Calculated properties

Task: estimate the hybrid DFT (HSE06) result for Al₂SnS₄ (space group I422).
Answer: calculated electronic band gap 2.3 eV

Q: What does hybrid DFT (HSE06) give for Cu₂SnS₃ (space group Cc)?
A: The calculated electronic band gap is 0.6 eV.

Q: What does hybrid DFT (HSE06) give for Na₂O₂ (space group Immm)?
A: The calculated electronic band gap is 4.0 eV.

Q: What does hybrid DFT (HSE06) give for HgTh2N2Se2 (space group P-4m2)?
A: The calculated electronic band gap is 1.4 eV.

Q: What does optB86b-vdW give for AlO(OH) (space group Pmn21)?
A: The calculated electronic band gap is 6.0 eV.

Q: What does r2SCAN+rVV10 give for SrZnPF (space group P4/nmm)?
A: The calculated electronic band gap is 1.2 eV.

Q: What does G0W0 with spin-orbit coupling give for Na3LuSb2F12 (space group P3)?
A: The calculated electronic band gap is 7.6 eV.

When Cu3PSe4 (Pmn21) is measured, the band gap is 1.35 eV (optical band gap).
Q: What does hybrid DFT (HSE06) give for enargite-type Cu₃PSe₄?
A: The calculated electronic band gap is 1.1 eV.